DFT results

Compound, Space group, Case, Method, Remark, Result, observed
IrSi3P3, P1, -, r²SCAN+rVV10, -, mass density 5.28 g/cm³; energy above the lowest-energy combination of other phases 113 meV per atom; E_coh 5.09 eV/atom, -
rock salt LiF, -, -, r²SCAN+rVV10, -, ΔEf -3.20 eV/atom, "formation enthalpy = -3.197 eV/atom (298 K, NIST-JANAF thermochemical tables)"
Mn-Fe-Co compound MnFeCo2, P4/mmm, -, OFR2, -, average volume per atom 11.2 Å³/atom, -
Mn2NbS6 (manganese niobium sulfide), C2/m, -, r2SCAN, -, average volume per atom 19.9 Å³/atom, -
Zr9S2, I41/amd, -, r2SCAN, -, net magnetic moment μ 0.00 μB per atom, -
In3GaP4 (indium gallium phosphide), P-43m, Mn-for-In substitution, "r²SCAN, against HSE06's band edges", -, "acceptor level above the VBM 0.45 eV; min(ET − EV, EC − ET) for the deepest defect level 0.45 eV", -
Nb5Ge (niobium germanide), Cmmm, -, r2SCAN, -, ΔEf -0.19 eV/atom, -
LaPN2, C2/c, -, "the study of doping limits (r²SCAN, against HSE06's band edges)", -, "upper limit of the Fermi level under n-type doping, measured down from the CBM -0.44 eV; p-type doping limit above the VBM 0.95 eV; minimum of the electron and hole doping limits -0.44 eV", -
Mn2Fe3Ga3, Pmmm, -, r2SCAN, -, mass density 7.80 g/cm³; energy above the lowest-energy combination of other phases 47 meV per atom; E_coh 3.76 eV/atom; DOS at EF 0.51 per eV per atom, -
Fe-Pt compound Fe4Pt, I4/m, Si at an interstitial site, r2SCAN, with the framework broken, binding energy of a single interstitial Si atom -3.06 eV, -
2H-TaS2, -, (10-12) slab, r²SCAN+rVV10, -, surface formation energy 0.82 J m-2, -
HfNb2C2 (hafnium niobium carbide), Immm, Br in dilute solid solution, r2SCAN, -, heat of solution of bromine on the carbon sublattice 3.51 eV; ΔH_sol(Br on C site) at saturation 5.55 eV; change in supercell volume on replacing one carbon atom with bromine 13.7 Å^3, -